Computed values

## Ni2CuIn (space group #123)
r2SCAN results
electronic DOS in a window of about ±0.4 eV centered on the Fermi energy: 0.465 states/eV per atom

## Ca3MnC4 (space group #12)
PBEsol results
polycrystalline longitudinal sound velocity: 6.227 km/s
polycrystalline transverse sound velocity: 3.475 km/s
elastic-constant Debye temperature TD: 465.8 K

## MgScCu (space group #63)
PBEsol results
enthalpy of formation: -0.2 eV atom⁻¹

## Ti3WSSe7 (space group #6)
rVV10 results
mean atomic volume: 22 A^3/atom

## Sc4AsP2Te (space group #65)
optB88-vdW results
remark: doubtful: it includes the strain energy of another functional's geometry
enthalpy of formation: -1.5 eV atom⁻¹

## Ba2MgB2O6 (space group #166)
HSE06+BSE results
binding energy Eb of the lowest-energy direct exciton: 0.646 eV
index of refraction n at a wavelength of 589 nm accounting for electron-hole attraction: 1.897

## ScHf2Cu3 (space group #123)
r2SCAN results
out-of-plane (c-axis) ρλ product: 11.64 10⁻¹⁶ Ω m²

## Ti3MnFe2 (space group P4/mmm), at 8 GPa
r2SCAN results
electronic DOS in a window of about ±0.2 eV centered on the Fermi energy: 0.419 states/eV per atom
degree of spin polarisation around EF: -51.76 %
largest on-site spin moment: 1.099 Bohr magnetons

## Hg4S3Se (space group I4/mmm)
PET-MAD-S 1.6 (machine-learned potential) results
enthalpy of formation: -0.1 eV atom⁻¹

## Na2GeBr4 (space group #65)
PBEsol results
VRH shear modulus G: 8.66 GPa
VRH Young's modulus: 21.67 GPa
Voigt-Reuss-Hill Poisson ratio ν_VRH: 0.252
polycrystalline longitudinal sound velocity: 2.705 km/s
polycrystalline transverse sound velocity: 1.558 km/s

## MoP2 (space group #12), biaxial ε∥ = +3%, (001) plane
PBEsol results
frequency of the lowest Γ-point optical mode (negative values denote imaginary frequencies): 168.4 cm^-1

## SrTaP2O8 (space group #12), +2% (001) biaxial strain, out-of-plane dimension fixed
PBEsol results
computed VBM–CBM gap: 0.0 eV

## SnPt2S4Se2 (space group P3m1), +3% uniaxial strain along [1-100]
rVV10 results
remark: without LO-TO splitting
highest phonon wavenumber at q = 0 (without LO–TO splitting): 305 cm^-1

## La2AuO2 (space group #139)
PBEsol results
mean atomic volume: 20 A^3/atom

## AlBNP (space group P3m1), at 15 GPa
r2SCAN results
computed minimum vertical band gap: 1.970 eV

## YAgGa2Al (space group #119)
PBEsol results
electronic DOS in a window of about ±0.2 eV centered on the Fermi energy: 0.209 states/eV per atom
VRH shear modulus G: 55.46 GPa
VRH Young's modulus: 138.7 GPa
elastic constant C11: 153.0 GPa
elastic constant C12: 53.42 GPa
elastic constant C13: 60.35 GPa

## ordered Mg0.75Hg0.25S0.5Se0.5 (space group #160)
PBEsol results
frequency of the lowest Γ-point optical mode (negative values denote imaginary frequencies): 27.58 cm^-1

## Ag3ZnAl6 (space group #164)
LDA results
remark: doubtful
electronic DOS in a window of about ±0.2 eV centered on the Fermi energy: 0.318 states/eV per atom

## Sr2ZrAlO6 (space group Fm-3m)
HISS results
computed VBM–CBM gap: 0.0 eV

## LaScGeO5 (space group #15)
PBEsol results
computed VBM–CBM gap: 3.8 eV

## MoNi (space group #51)
PET-OMAD-S (machine-learned potential) results
mean atomic volume: 13 A^3/atom

## Cu2CdGeSeTe3 (space group #8), biaxial ε∥ = +0.75%, (001) plane
HSE06 results
computed minimum vertical band gap: 0.697 eV
energy difference ΔE with respect to the unstrained lattice: 0.604 meV/atom
average in-plane normal stress (+ tensile, − compressive): 0.469 GPa

## In2Al2NAs3 (space group P3m1)
PET-MAD-S 1.6 (machine-learned potential) results
enthalpy of formation: -0.3 eV atom⁻¹

## CaCuPtSi2 (space group #119), +2.4% (001) biaxial strain, out-of-plane dimension fixed
HSEsol results
frequency of the lowest Γ-point optical mode (negative values denote imaginary frequencies): 76.09 cm^-1

## Cs2Au2TiS4 (space group #21)
PET-MAD-S 1.6 (machine-learned potential) results
enthalpy of formation: -1.1 eV atom⁻¹

## MnZn2CoSe4 (space group P-42m)
HSE06 results
mean atomic volume: 24 A^3/atom

## HfAuCuIn (space group #216), lattice parameters set to HfPdCuIn values
HSE06 results
electronic DOS in a window of about ±0.2 eV centered on the Fermi energy: 0.267 states/eV per atom
mean magnitude of the group velocity on the Fermi surface: 8.798 10⁵ m/s

## L21 HfPd2Sn, biaxial ε∥ = +1.6%, (001) plane
r2SCAN results
frequency of the lowest Γ-point optical mode (negative values denote imaginary frequencies): 89.71 cm^-1

## NiPt5Fe2 (space group #139), biaxial ε∥ = -3.6%, (001) plane
MACE-MPA-0 (machine-learned potential) results
mean atomic volume: 14 A^3/atom

## stannite-type Cu2ZnGeSe4, shear strain of +5.4% between the [001] and [100] directions
HSE06 results
computed minimum vertical band gap: 0.851 eV
energy difference ΔE with respect to the unstrained lattice: 8.340 meV/atom
shear stress: 2.194 GPa
experimental value: unstrained Cu2ZnGeSe4 (I-4): band gap 1.38 eV (powder, diffuse reflectance)

## Ga7NSb6 (space group I-4m2)
r2SCAN+SOC results
remark: doubtful: it includes the strain energy of another functional's geometry
enthalpy of formation: -0.1 eV atom⁻¹

## Ag2CdSiSe4 (space group #121), uniaxially strained by -1% along [001]
HSE06 results
computed VBM–CBM gap: 1.3 eV